Calculated properties

crystal & space group & system & experimental value & method & cell volume per atom [Å3/atom] \\
\hline
aluminum orthoarsenate & I$\bar{4}$ & -1% [001] uniaxial strain & unstrained AlAsO4 (P3121): volume 13.63 Å³/atom (293 K, diffraction) & DFT-PBEsol & 16.5 \\
Si$_2$GeC & P6$_3$mc & under biaxial strain of +3% in the (0001) plane & - & DFT (LDA) & 15.4 \\
RuCoPtSi$_6$ & Imm2 & - & - & DFT-PBEsol & 14.2 \\
ordered Hg$_{0.25}$Cd$_{0.75}$S & P3m1 & - & - & DFT-PBE & 26.3 \\
ordered ZnCl$_{1.5}$Br$_{0.5}$ & P$\bar{6}$m2 & - & - & DFT-PBE & 25.9 \\
carbon dioxide & P3$_1$21 & - & CO2 (Pa-3): volume 14.82 Å³/atom (150 K, diffraction) & DFT (LDA) & 7.0 \\
Ge$_5$C$_3$ & P$\bar{4}$3m & - & - & GFN1-xTB (tight binding) & 15.3 \\
ZrGe2Si3N8 & Pm & - & - & DFT-PBEsol & 12.0 \\
Pb$_3$SnHf$_2$O$_9$ & P4/mmm & - & - & MACE-MPA-0 (machine-learned potential) & 14.2 \\
Y$_4$AlN$_5$ & R$\bar{3}$m & - & - & DFT-PBEsol & 13.1 \\
HfMo$_2$SnO$_8$ & P$\bar{4}$m2 & - & - & MACE-MPA-0 (machine-learned potential) & 10.9 \\
berthierite (FeSb$_2$S$_4$) & - & - & volume 21.77 Å³/atom (diffraction) & DFT-r2SCAN & 20.4 \\
beta-gallium monoselenide & - & - & volume 24.24 Å³/atom (diffraction) & PBE+D3(BJ) & 24.5 \\
niobium monophosphide & I4$_1$md & under biaxial strain of +0.5% in the (001) plane & - & DFT-PBEsol & 15.7 \\
Ho$_4$Ni$_3$Ge$_{12}$ & Pmm2 & - & - & DFT-PBE & 18.6 \\
ordered Al$_{0.125}$In$_{0.125}$Ga$_{0.75}$Sb & F$\bar{4}$3m & - & - & DFT-PBE & 30.8 \\
palladium disulfide & P$\bar{3}$m1 & pressure: 3 GPa & PdS2 (Pbca) at ambient pressure: volume 18.99 Å³/atom (diffraction) & DFT-PBEsol & 15.8 \\
Li$_2$PbTiO$_4$ & I$\bar{4}$m2 & pressure: 2 GPa & - & LDA+U & 12.0 \\
antifluorite diberyllium carbide & - & +1.5% [110] uniaxial strain & unstrained Be2C (Fm-3m): volume 6.77 Å³/atom (diffraction) & CHGNet 0.3.0 (machine-learned potential) & 6.8 \\
Fe$_4$CoPt$_3$ & I4/mmm & under biaxial strain of -1.2% in the (001) plane & - & DFT-PBE & 13.2 \\
MnCo$_2$NiB$_4$ & Pm & - & - & MACE-MPA-0 (machine-learned potential) & 7.9 \\
LaYAu$_2$Bi$_4$ & P4mm & +1% [100] uniaxial strain & - & PET-OMat-S (machine-learned potential) & 27.7 \\
wurtzite gallium mononitride & - & under biaxial strain of +1% in the (0001) plane & unstrained GaN (P63mc): volume 11.52 Å³/atom (diffraction) & Tersoff (force field) & 11.5 \\
HfMoC2 & P4/mmm & - & - & DFT-PBEsol & 11.1 \\
Ag$_8$Cu$_3$Co$_2$O$_{10}$ & Cm & - & - & PBE+U & 14.8 \\
PdAu$_6$AgIn$_2$ & P3m1 & pressure: 4 GPa & - & DFT-PBE & 19.9 \\
ZrMoN$_2$ & P$\bar{6}$m2 & under biaxial strain of +0.5% in the (0001) plane & - & MACE-MPA-0 (machine-learned potential) & 11.3 \\
bcc elemental tantalum & - & under biaxial strain of +3% in the (110) plane & unstrained Ta (Im-3m): volume 18.01 Å³/atom (diffraction) & TPSS & 18.5 \\
CoPd & P3m1 & +2.4% uniaxial strain along [0001] & - & EAM (force field) & 13.3 \\
La$_2$TiRuO$_6$ & P4/mmm & - & - & DFT-PBE & 12.5 \\
A-lanthanum sesquioxide & - & under biaxial strain of +3% in the (0001) plane & unstrained La2O3 (Ia-3): volume 18.62 Å³/atom (diffraction) & DFT-r2SCAN & 16.8 \\
hafnium metal & Im$\bar{3}$m & - & Hf (P63/mmc): volume 22.35 Å³/atom (diffraction) & DFT-PBEsol & 21.4 \\